Computed values

| Crystal | Space group | System | experiment | Theory | Remark | Result |
|---|---|---|---|---|---|---|
| ZnAl₂P₂I₂ | C2 | -1% equibiaxial strain in (001) | - | GGA-PBE | - | maximum first-shell P–neighbour separation r_max 2.308 Å; ε_⊥ (normal to the (001) plane) 0.802 % |
| lanthanum aluminum oxide LaAlO₃ | P3m1 | - | LaAlO3 (Pm-3m): volume 11.11 Å³/atom (diffraction) | GGA-PBE | - | atomic volume 13.9 Å^3/atom |
| intermetallic Co₂NiAg | R3m | - | - | vdW-DF-C09 | doubtful: it includes the strain energy of another functional's geometry | ΔH_f 0.24 eV per atom |
| titanium iridium oxide TiIr₃O₈ | C2/m | at 5 GPa | - | vdW-DF | - | DOS near E_F (about ±0.4 eV) 0.432 states/eV per atom |
| antiperovskite Fe₃ZnC | - | +1.6% equibiaxial strain in (001), other strain components zero | - | DFT-LDA | - | total magnetic moment per atom 0.83 μB per atom |
| MoSe2 | - | sheet | - | GGA-PBE | without LO-TO splitting | highest-frequency Γ mode without LO–TO splitting 344 cm⁻¹ |
| CaMn2Sb2 | P-3m1 | - | - | GGA-PBEsol | without LO-TO splitting | highest-frequency Γ mode without LO–TO splitting 233 cm⁻¹ |
| silver iron fluoride AgFe₃F₁₀ | Cc | - | - | PBE+U | - | ΔH_f -2.27 eV per atom |
| intermetallic Co₃Au₃Sn₂ | P6̄m2 | - | - | DFT-LDA | - | total magnetic moment per atom 0.28 μB per atom |
| gallium scandium oxide GaScO₃ | P3m1 | - | - | GGA-PBE | - | theoretical minimum direct energy gap 1.761 eV |
| HfPtS₂Te₂ | - | two-dimensional (2D) nanosheet, in-plane uniaxial ε = +2%, ⊥ shortest lattice translation | - | GGA-PBEsol | doubtful | vacuum work function 4.51 eV |
| Ga₂AlP₂Sb | P3m1 | - | - | MACE-MPA-0 (machine-learned potential) | - | atomic volume 23.4 Å^3/atom |